Calculated properties

Al9Mn3Y [C2/m, #12] was studied in DFT (r2SCAN), where its mean atomic volume equals 15.7 A^3/atom.

Al4RuNi3 [P4/mmm, #123] was studied in DFT (r2SCAN), where its mean atomic volume equals 12.2 A^3/atom.

ScTiCoRh [P4mm] was studied in DFT (r2SCAN), where its mean atomic volume equals 15.1 A^3/atom.

Cs2CeHg2S5 [P2/c] was studied in r2SCAN+rVV10, where its mean atomic volume equals 29.9 A^3/atom.

Within DFT (r2SCAN), PdFeYGe2 [I-4m2, #119] is found to have a mean atomic volume of 17.6 A^3/atom.

In the lab, Li3Fe2As3O12 (P21/c) shows a volume of 11.73 Å³/atom (diffraction). Within r2SCAN+U, Li3Fe2As3O12 [P21/c, #14] is found to have a mean atomic volume of 11.8 A^3/atom.

Within r2SCAN+rVV10, Rb2VSe2S [C2/m] is found to have a mean atomic volume of 31.8 A^3/atom.

Within r2SCAN+rVV10, LiNpCl6 [C2/m] is found to have a mean atomic volume of 25.8 A^3/atom.

Y4CCl6 [Pbam] was studied in r2SCAN+rVV10, where its mean atomic volume equals 26.7 A^3/atom.

Cd2As2PI [C2/c, #15] was studied in r2SCAN+rVV10, where its mean atomic volume equals 25.6 A^3/atom.

Measurements on C6H8CuIN2 (P21/c) find a volume of 12.03 Å³/atom (293 K, diffraction). Within r2SCAN+rVV10, C6H8CuIN2 [P21/c, #14] is found to have a mean atomic volume of 11.2 A^3/atom.

Within r2SCAN+rVV10, Ce2Cs2TeS3 [P3m1, #156] is found to have a mean atomic volume of 33.7 A^3/atom.